With GGA-PBE, we obtain for the (001) AlScO₃ perovskite surface (space group Pnma) (7.5 Å thick film) an average nearest-neighbor distance ⟨d_NN⟩ of 1.926 Å, a slab thickness between the outermost nuclei of 6.668 Å and a minimum interatomic distance of 1.844 Å.

With PBE0@PBE, we obtain for KB₃H₃ (space group Fm-3m) a calculated largest energy gap near the Fermi level of 6.720 eV and a calculated E_gap (HOMO-LUMO) of 6.720 eV.

Calculations on the Ge_Si⁰ defect in MoGeSi (space group I4mm) (27-atom host supercell, chemical potentials taken from the elemental phases) with GGA-PBE yield a defect formation enthalpy ΔH_f of 0.51 eV.

With r2SCAN meta-GGA, we obtain for N substituting for O (next to 3 Cd and 1 Zn) in CdZn2O3 (space group P63mc) (1 in 18) a net spin magnetization integrated over the cell of 1.002 μ_B and a maximum atom-resolved spin moment of 0.488 μ_B.

With GGA-PBE, we obtain for the Hg_Ag defect (next to 3 Br and 3 Cl) in Ag₃ClBr₂ (space group P-3m1) (site fraction 1/12) (remark: doubtful) a net spin magnetization integrated over the cell of 0.102 μ_B and a maximum atom-resolved spin moment of 0.032 μ_B.

With r2SCAN meta-GGA, we obtain for the Pb_Pt defect in Al₃CuNiPt (space group R3m) (Pb doping level: 14.3%) a DOS near E_F (about ±0.4 eV) of 0.473 states/eV per atom.

With WC, we obtain for Ta₂TiN₃ (space group I4/mmm) a DOS near E_F (about ±0.4 eV) of 0.412 states/eV per atom.

With MACE-MPA-0 (machine-learned potential), we obtain for CoIrRu (space group Imm2) a shear modulus (VRH average) of 175.6 GPa, an isotropic Young's modulus in the Voigt–Reuss–Hill (VRH) scheme of 439.3 GPa, a Poisson's ratio (Hill) of 0.251, an aggregate compressional wave velocity V_P of 5.977 km/s, a transverse sound velocity v_t of the polycrystalline aggregate of 3.449 km/s and a θ_D from the mean sound velocity of 482.3 K.

With GGA-PBE, we obtain for a neutral O interstitial in Ni (space group Fm-3m) (27-atom cell) a DOS near E_F (about ±0.4 eV) of 1.530 states/eV per atom, a spin polarization around the Fermi energy of -65.73 %, a net spin magnetization integrated over the cell of 17.3 μ_B and a maximum atom-resolved spin moment of 0.661 μ_B.

With RPBE, we obtain for the (010) surface of Fe3Co2Ni (space group Cmmm) (11.7 Å film) a net magnetic moment μ of 2.11 Bohr magnetons per atom.

Calculations on the Hᵢ⁰ defect in ordered Ge₀.₅Si₂.₅N₄ (space group R-3m) (28-atom simulation cell) with GFN1-xTB (tight binding) (remark: doubtful) yield a calculated largest energy gap near the Fermi level of 1.013 eV and a calculated E_gap (HOMO-LUMO) of 0.000 eV.

With r2SCAN+rVV10, we obtain for In substituting for Zn in zinc-blende ZnS (space group F-43m) (1 in 16) a net spin magnetization integrated over the cell of 0.926 μ_B and a maximum atom-resolved spin moment of 0.246 μ_B.

Calculations on Sc2GaAl3N6 (space group Cm) with GGA-PBEsol yield a relative permittivity ε_r (electronic contribution, averaged over directions) of 5.809 and an orientationally averaged refractive index in the long-wavelength limit of 2.410.

Calculations on an isolated sheet of WO₂Cl₂ (space group Pmc2₁) (layer count 1) with rev-vdW-DF2 (remark: doubtful) yield a calculated band-gap energy of 1.90 eV. Experiment gives bulk WO2Cl2 (Cc) a band gap of 2.8 eV (UV-vis diffuse reflectance).

With r2SCAN meta-GGA, we obtain for the (010) surface of GeSi3 (space group Pmc21) (20.1 Å film, hydrogen-capped) a surface energy γ relative to the bulk crystal and gas-phase H₂ of 0.226 J m⁻².

With PET-OMat-S (machine-learned potential), we obtain for AlAs a mean atomic volume of 23.6 Å³ per atom. As measured, AlAs (F-43m) has a volume of 22.67 Å³/atom (diffraction).